Ag1 Br1 F4 Na4 in Cm / PET-MAD-S 1.6 (machine-learned potential) / volume 15.9 Å³ per atom
As2 Cl9 Cs3 in P-3m1 / HSE06 / volume 32.2 Å³ per atom
Cu1 F6 In2 Mn1 in Fm-3m / r²SCAN (remark: doubtful) / volume 14.2 Å³ per atom
Ge3 Se1 Sn2 Te4 in Imm2 / PBEsol / volume 27.3 Å³ per atom
Si4GeC3 in P-43m, -1.6% biaxial strain in the (001) plane / HSE06 / volume 12.3 Å³ per atom
D022 TaPd3 in I4/mmm, +2.4% uniaxial strain along [100] / r²SCAN+SOC / volume 15.3 Å³ per atom [observed: unstrained TaPd3 (I4/mmm): volume = 15.01 Å³/atom (diffraction)]
Al8 Au1 Pt3 in Pm-3m / rev-vdW-DF2 / volume 17.7 Å³ per atom
V4Co4SiGe3 in P-43m, at 16 GPa / r²SCAN / volume 12.6 Å³ per atom
D022 TiAl3 in I4/mmm / LDA / volume 15.1 Å³ per atom
Pb1 S1 Te1 in P63mc / rev-vdW-DF2 / volume 28.8 Å³ per atom
SrPd2Al3 in P6/mmm / HSE06 / volume 18.9 Å³ per atom
Br1 Ca1 Cl1 H4 O2 in Cm / MACE-MPA-0 (machine-learned potential) (remark: doubtful) / volume 18.6 Å³ per atom
Al1 As1 O4 in F-43m / HSE06 (remark: doubtful: two programs disagree under PBEsol) / volume 19.9 Å³ per atom [observed: Al1 As1 O4 (P3121): volume = 13.63 Å³/atom (293 K, diffraction)]
Hf1 K1 Te2 in R3m / r²SCAN / volume 31.2 Å³ per atom
Mo1 P4 Ta1 Zr2 in Pmm2 / r²SCAN / volume 16.9 Å³ per atom
Au1 I2 Na3 in I4/mmm / PET-MAD-S 1.6 (machine-learned potential) / volume 31.1 Å³ per atom
Ga1 Y3 Zn2 in P-3m1 / r²SCAN / volume 22.7 Å³ per atom
Al3 As2 Ga1 P2 in R3m / PBEsol / volume 21.6 Å³ per atom
Ge5SSeTe3 in Cm / HISS+SOC / volume 25.9 Å³ per atom
B2 Ba1 Mg1 O5 in C2 / SevenNet-0 (machine-learned potential) / volume 13.7 Å³ per atom
C1 Ga4 O4 in I-4 / GFN1-xTB (tight binding) / volume 14.1 Å³ per atom
Cu2ZnZrS2Te2 in Fmm2, at 4 GPa / PBEsol / volume 20.5 Å³ per atom
S3 Se2 Te1 Zr3 in P3m1, -2.4% biaxial strain in the (0001) plane / BEEF-vdW / volume 25.8 Å³ per atom
β-brass (ZnCu) / r²SCAN+SOC / volume 12.4 Å³ per atom [observed: volume = 12.77 Å³/atom (diffraction)]